First-principles data

NbFe4Rh (F-43m) | r2SCAN meta-GGA (remark: metallic, and in good metals electrons carry most of the heat) | bulk over shear modulus: 2.18 | longitudinal sound speed: 5.85 km/s | transverse sound speed: 3.12 km/s | mean sound speed: 3.49 km/s | Debye temperature: 441 K | minimum lattice thermal conductivity: 1.2 W/(m K)
Ca5Pd6P6 (Pmma, no. 51) | r2SCAN meta-GGA (remark: metallic, and in good metals electrons carry most of the heat) | bulk over shear modulus: 2.24 | longitudinal sound speed: 5.41 km/s | transverse sound speed: 2.86 km/s | mean sound speed: 3.20 km/s | Debye temperature: 358 K | minimum lattice thermal conductivity: 0.87 W/(m K)
Ag5Co2F12 (C2/m, no. 12) | r2SCAN+U | bulk over shear modulus: 4.47 | longitudinal sound speed: 3.61 km/s | transverse sound speed: 1.50 km/s | mean sound speed: 1.69 km/s | Debye temperature: 208 K | minimum lattice thermal conductivity: 0.63 W/(m K)
C14H12N4PbS2 (Pc, no. 7) | r2SCAN+rVV10 | bulk over shear modulus: 1.77 | longitudinal sound speed: 3.34 km/s | transverse sound speed: 1.89 km/s | mean sound speed: 2.11 km/s | Debye temperature: 275 K | minimum lattice thermal conductivity: 0.76 W/(m K)
C8H6Br4 (P-1) | r2SCAN+rVV10 | bulk over shear modulus: 2.70 | longitudinal sound speed: 2.48 km/s | transverse sound speed: 1.24 km/s | mean sound speed: 1.39 km/s | Debye temperature: 170 K | minimum lattice thermal conductivity: 0.47 W/(m K)
BiAuOSe (P21, no. 4) | r2SCAN meta-GGA | bulk over shear modulus: 1.67 | longitudinal sound speed: 1.96 km/s | transverse sound speed: 1.13 km/s | mean sound speed: 1.26 km/s | Debye temperature: 132 K | minimum lattice thermal conductivity: 0.29 W/(m K)
Nb2MoB6 (P6/mmm) | r2SCAN meta-GGA (remark: metallic, and in good metals electrons carry most of the heat) | bulk over shear modulus: 1.53 | longitudinal sound speed: 8.81 km/s | transverse sound speed: 5.21 km/s | mean sound speed: 5.77 km/s | Debye temperature: 823 K | minimum lattice thermal conductivity: 2.5 W/(m K)
zinc sulfide (P3m1, no. 156) | r2SCAN meta-GGA | bulk over shear modulus: 2.20 | longitudinal sound speed: 5.52 km/s | transverse sound speed: 2.93 km/s | mean sound speed: 3.28 km/s | Debye temperature: 362 K | minimum lattice thermal conductivity: 0.87 W/(m K); vs observed: ZnS (F-43m): transverse speed of sound 2.78 km/s (from the shear modulus and density), Debye temperature 339 K (calorimetric, low-temperature heat capacity); ZnS (sphalerite, F-43m): longitudinal speed of sound 5.36 km/s
La2Co2GaC (Immm, no. 71) | r2SCAN meta-GGA (remark: metallic, and in good metals electrons carry most of the heat) | bulk over shear modulus: 2.94 | longitudinal sound speed: 4.31 km/s | transverse sound speed: 2.08 km/s | mean sound speed: 2.34 km/s | Debye temperature: 262 K | minimum lattice thermal conductivity: 0.66 W/(m K)
triiron phosphide (I-4, no. 82) | r2SCAN meta-GGA (remark: metallic, and in good metals electrons carry most of the heat) | bulk over shear modulus: 2.43 | longitudinal sound speed: 6.18 km/s | transverse sound speed: 3.18 km/s | mean sound speed: 3.57 km/s | Debye temperature: 472 K | minimum lattice thermal conductivity: 1.4 W/(m K)
TaPtCu (Imm2, no. 44) | r2SCAN meta-GGA (remark: metallic, and in good metals electrons carry most of the heat) | bulk over shear modulus: 2.55 | longitudinal sound speed: 4.69 km/s | transverse sound speed: 2.38 km/s | mean sound speed: 2.67 km/s | Debye temperature: 323 K | minimum lattice thermal conductivity: 0.87 W/(m K)
vacancy-ordered double perovskite rubidium hexabromostannate | r2SCAN+rVV10 | bulk over shear modulus: 1.90 | longitudinal sound speed: 2.60 km/s | transverse sound speed: 1.44 km/s | mean sound speed: 1.61 km/s | Debye temperature: 149 K | minimum lattice thermal conductivity: 0.30 W/(m K)